Experiment gives BaRuO3 (R-3m) a volume of 13.78 Å³/atom (diffraction).
Q: What does GGA-PBE give for 4H-barium ruthenate?
A: The atomic volume is 14 Å³ per atom.